First-principles data

LDA predicts that wurtzite ZnTe (-0.8% isotropic strain within the (10-10) plane) has a calculated lowest direct bandgap of 1.000 eV. In experiments on ZnTe (P63mc), the band gap is 2.3 eV (nanostructure, micro-photoluminescence of single nanowires at room temperature).
DD-r2SCANH predicts that trigonal InSiS3 (P-31m) (+3% [1-100] uniaxial strain, lateral dimensions fixed) has a calculated lowest direct bandgap of 3.168 eV.